{"compound": "K2MnTe2", "space_group": "Ibam", "method": "mBJ", "maximum local spin moment [μ_B]": 4.345}
{"compound": "Mo2S3Se", "space_group": "P3m1", "system": "neutral sulfur-on-molybdenum antisite (S_Mo) (next to 6 S), 24-atom cell", "method": "LDA", "maximum local spin moment [μ_B]": 0.000}
{"compound": "ilmenite NiTiO3", "space_group": "R-3", "method": "LDA+U", "remark": "not the ground state", "maximum local spin moment [μ_B]": 1.647, "experiment": "ordered moment 2.25 μB (powder, for Ni, neutron diffraction)"}
{"compound": "LaTeCl", "space_group": "Pnma", "system": "neutral lanthanum-site vacancy (V_La), 24-atom cell", "method": "PBEsol", "maximum local spin moment [μ_B]": 0.194}
{"compound": "CeTe", "space_group": "Fm-3m", "system": "(001) facet, 6.2 Å film", "method": "RPBE", "maximum local spin moment [μ_B]": 0.938}
{"compound": "GeCrTe3", "space_group": "R-3", "method": "HSE06", "maximum local spin moment [μ_B]": 3.397, "experiment": "ordered moment 3 μB (layered van der Waals crystal, ferromagnetic, single crystal, for Cr, 10 K, magnetization)"}
{"compound": "VNiSi", "space_group": "F-43m", "system": "(110) facet, 9.6 Å film", "method": "PBE", "maximum local spin moment [μ_B]": 0.000}
{"compound": "NiSi2", "system": "(111) film, about 12 Å thick, with Ti for the outermost Si", "method": "WC", "maximum local spin moment [μ_B]": 0.000}
{"compound": "FeIn2S4", "space_group": "I4_1/amd", "system": "nitrogen-for-sulfur substitution (N_S), 1 in 16", "method": "PBEsol", "remark": "doubtful: the result may have an error that comes from the set-up or the analysis", "maximum local spin moment [μ_B]": 3.095}
{"compound": "C", "system": "N substituting for C in a sheet, 1 in 32", "method": "PBEsol", "remark": "doubtful: the result may have an error that comes from the set-up or the analysis", "maximum local spin moment [μ_B]": 0.029}
{"compound": "GaS", "system": "neutral Ga vacancy in a sheet, 36-atom cell", "method": "LDA", "maximum local spin moment [μ_B]": 0.265}
{"compound": "CdMnTe2", "space_group": "P3m1", "system": "(11-20) facet, 9.0 Å film", "method": "PBEsol", "remark": "not the ground state", "maximum local spin moment [μ_B]": 4.286}
{"compound": "Zr2HfSiO8", "space_group": "Cmmm", "system": "V substituting for Hf, 1 in 4", "method": "PBE", "remark": "doubtful", "maximum local spin moment [μ_B]": 0.794}
{"compound": "MnFe5Se6", "space_group": "P-3m1", "method": "HSE06", "maximum local spin moment [μ_B]": 4.114}
{"compound": "C2/c clinoferrosilite (FeSiO3)", "system": "(001) facet, 9.9 Å film", "method": "PBE0", "maximum local spin moment [μ_B]": 3.574}
{"compound": "CrPCl", "space_group": "P3m1", "system": "two-dimensional crystal, 1 layer", "method": "LDA", "maximum local spin moment [μ_B]": 2.308}
{"compound": "BiFe2AlO6", "space_group": "R3", "method": "LDA+U", "maximum local spin moment [μ_B]": 4.106}
{"compound": "Sn2Ge3SiN8", "space_group": "Pm", "system": "neutral tin-site vacancy (V_Sn) (site 2 of 2), 28-atom cell", "method": "PBE", "maximum local spin moment [μ_B]": 0.547}
{"compound": "HfVS4", "system": "two-dimensional crystal", "method": "HSEsol", "maximum local spin moment [μ_B]": 1.110}
{"compound": "PbBiFeTiO6", "space_group": "Imm2", "method": "r2SCAN", "maximum local spin moment [μ_B]": 4.022}
{"compound": "CsCrAsPTe7", "space_group": "P1", "method": "HSEsol", "maximum local spin moment [μ_B]": 3.311}
{"compound": "NaCrSe2", "space_group": "R-3m", "method": "r2SCAN+rVV10", "maximum local spin moment [μ_B]": 2.971, "experiment": "ordered moment 2.3 μB (for Cr, neutron diffraction)"}
{"compound": "Mn3Sn", "space_group": "P63/mmc", "method": "LDA", "maximum local spin moment [μ_B]": 1.823, "experiment": "ordered moment 3 μB (for Mn, by neutron diffraction)"}
{"compound": "Sr3CdIrO6", "space_group": "R-3c", "method": "PBEsol", "maximum local spin moment [μ_B]": 0.562}
{"compound": "PbMnCl2I2", "space_group": "P2/m", "system": "two-dimensional crystal, 1 layer", "method": "PBE+D3(BJ)", "maximum local spin moment [μ_B]": 4.433}
{"compound": "A-Gd2O3", "method": "WC", "maximum local spin moment [μ_B]": 6.889}
{"compound": "CdMnS2", "space_group": "R3m", "method": "revPBE", "maximum local spin moment [μ_B]": 4.554}
{"compound": "NiO", "space_group": "R-3m", "system": "neutral Ni vacancy, 28-atom cell", "method": "PBE", "maximum local spin moment [μ_B]": 1.359}
{"compound": "K2MgMnF6", "space_group": "C2/m", "method": "HSE03", "maximum local spin moment [μ_B]": 4.286}
{"compound": "B2 CoFe", "space_group": "Pm-3m", "method": "PBE", "maximum local spin moment [μ_B]": 2.784, "experiment": "ordered moment 2.9 μB (for Fe)"}
{"compound": "ScAl5N6", "space_group": "R3", "system": "neutral aluminum-site vacancy (V_Al) (site 2 of 3), 24-atom cell", "method": "r2SCAN", "remark": "doubtful", "maximum local spin moment [μ_B]": 0.557}
{"compound": "MnNiCl4", "system": "sheet", "method": "r2SCAN+rVV10", "maximum local spin moment [μ_B]": 4.397}